formula & symmetry & case & observed & functional & remark & result \\
\hline
tetragonal LuCo$_{4}$P$_{3}$ & No. 123 & - & - & DFT (r2SCAN) & the magnetic order is undecided & net magnetic moment 0.04 μB per atom \\
monoclinic Fe$_{2}$O$_{3}$ & No. 12 & - & Fe2O3 (corundum, R-3c): smallest direct gap 2.58 eV (photoelectrochemical spectral response) & r2SCAN+U & - & calculated least direct gap 2.31 eV \\
trigonal K$_{2}$NiH$_{6}$ & No. 164 & - & - & DFT (r2SCAN) & - & density 1.99 g/cm³; cohesive energy 2.49 eV/atom \\
La2CeAs3 & P-3m1 & - & - & hybrid DFT (HSE06) & - & largest atomic moment 1.00 μB; magnetisation 0.07 T \\
KSb2 & C2/m & - & - & hybrid DFT (HSE06) & - & calculated band gap 0.70 eV \\
tetragonal Rb$_{2}$AlF$_{5}$ & No. 123 & - & - & DFT (r2SCAN) & - & electronic permittivity by r2SCAN 1.86 \\
tetragonal Cs$_{2}$CrI$_{4}$ & No. 123 & - & - & DFT (r2SCAN) & - & volume 53.2 Å³ per atom \\
rhombohedral Ca$_{2}$MnNi$_{3}$ & No. 166 & - & - & DFT (r2SCAN) & - & formation energy -0.10 eV per atom \\
rhombohedral Sr$_{2}$MgMn$_{2}$P$_{2}$O$_{2}$ & No. 166 & - & - & DFT (r2SCAN) & - & density 3.67 g/cm³; energy above competing phases 261 meV/atom; cohesive energy 4.31 eV/atom; states at Fermi level 0.21 per eV per atom \\
tetragonal NaLiS & No. 129 & - & - & DFT (r2SCAN) & - & formation energy -1.40 eV per atom \\
tetragonal K$_{3}$O(N$_{3}$) & No. 127 & element: N & - & PET-MAD, harmonic (on a structure that the potential relaxed and DFT didn't) & - & lowest optical phonon at Γ (negative if imaginary) by a learned potential -19 cm⁻¹; highest phonon at Γ without the LO shift by a learned potential 2135 cm⁻¹; lowest phonon among the waves that double the cell (negative if imaginary) by a learned potential -78 cm⁻¹; most imaginary phonon (negative, or 0 if there is none) by a learned potential -78 cm⁻¹; top of the phonon spectrum by a learned potential 2149 cm⁻¹ \\
orthorhombic Cr$_{2}$MnB$_{3}$ & No. 63 & - & - & DFT (PBE) & - & calculated band gap 0.00 eV \\
orthorhombic CsLi$_{2}$TaS$_{4}$ & No. 40 & start: r²SCAN & - & G0W0 from r2SCAN & - & least direct gap by G0W0 from r2SCAN 4.93 eV; excess of the least direct gap over the band gap by G0W0 from r2SCAN 0.11 eV \\
rhombohedral Ba$_{3}$Sc$_{4}$O$_{9}$ & No. 148 & - & - & the RPA on formation and cohesion (on PBEsol's orbitals) & - & formation energy by the RPA -3.50 eV per atom; cohesive energy by the RPA 6.09 eV per atom \\
orthorhombic ordered Zr$_{1.5}$Ti$_{0.5}$Rh & No. 42 & - & - & the learned potential PET-MAD, at its own relaxed structure and not DFT's & - & volume, as a learned potential alone relaxes it 19.03 Å³ per atom; formation energy, as a learned potential alone relaxes it -0.553 eV per atom; energy above rivals, as a learned potential alone relaxes it 68 meV per atom \\
hexagonal CaRe$_{3}$B$_{4}$ & No. 176 & - & - & DFT (r2SCAN) & - & volume 11.1 Å³ per atom \\
LiCaZnO2F & P3m1 & - & - & hybrid DFT (HSE06) & - & volume 12.7 Å³ per atom \\
Ti2OsPt3Zn2 & R3m & - & - & DFT (r2SCAN) & - & volume 14.7 Å³ per atom \\
cubic EuPb$_{3}$ & No. 221 & - & - & DFT (r2SCAN) & - & largest atomic moment 6.91 μB; magnetisation 0.00 T; size of the spin polarisation at Fermi level 0.0 %; lead of parallel spins over the best other order -21 meV per magnetic atom \\
triclinic Li$_{5}$V$_{3}$Te$_{7}$O$_{30}$ & No. 1 & - & - & r2SCAN+U & - & volume 10.6 Å³ per atom \\
orthorhombic RbKMnCl$_{5}$ & No. 47 & - & - & r2SCAN+U & - & density 2.48 g/cm³; energy above competing phases 17 meV/atom \\
monoclinic Li$_{2}$FeO$_{3}$ & No. 14 & - & - & r2SCAN+U & - & largest atomic moment 3.30 μB; magnetisation 0.00 T; lead of parallel spins over the best other order -38 meV per magnetic atom \\
Rb3Y4Sb3S12 & P-1 & - & - & r2SCAN+rVV10 & - & formation energy -1.50 eV per atom \\
K2Ba4S5 & P2/m & - & - & HSE06 under pressure (with r2SCAN+rVV10's cells and pressures) & - & HSE06 gap's slope with the logarithm of the volume 0.49 eV; least direct HSE06 gap's slope with the logarithm of the volume 0.49 eV \\
RbCuCl3 & Pbcn & - & - & r2SCAN+rVV10 & - & largest atomic moment 0.58 μB; magnetisation 0.00 T; lead of parallel spins over the best other order -5 meV per magnetic atom \\
beta-Ag$_{3}$VO$_{4}$ & - & - & - & r2SCAN+U & - & formation energy -1.17 eV per atom \\
tetragonal LaMnFeSi$_{2}$ & No. 119 & - & - & DFT (r2SCAN) & - & formation energy -0.53 eV per atom \\
orthorhombic Co$_{2}$Si & No. 62 & - & volume 10.89 Å³/atom (diffraction) & DFT (PBEsol) & - & volume 10.2 Å³ per atom \\
double perovskite Ca$_{2}$AlNbO$_{6}$ & - & - & - & hybrid DFT (HSE06) & - & calculated least direct gap 5.25 eV; density 4.46 g/cm³; energy above competing phases -12 meV/atom \\
CsNa2MnS4 & I-42m & - & - & DFT (PBE) & - & net magnetic moment 0.00 μB per atom \\
LaPO4 & I41/a & - & LaPO4 (P21/c): band gap 8.7 eV & hybrid DFT (HSE06) & - & calculated least direct gap 6.98 eV \\
tetragonal KTiAs & No. 129 & - & - & r2SCAN+rVV10 & the magnetic order is undecided & net magnetic moment 0.65 μB per atom \\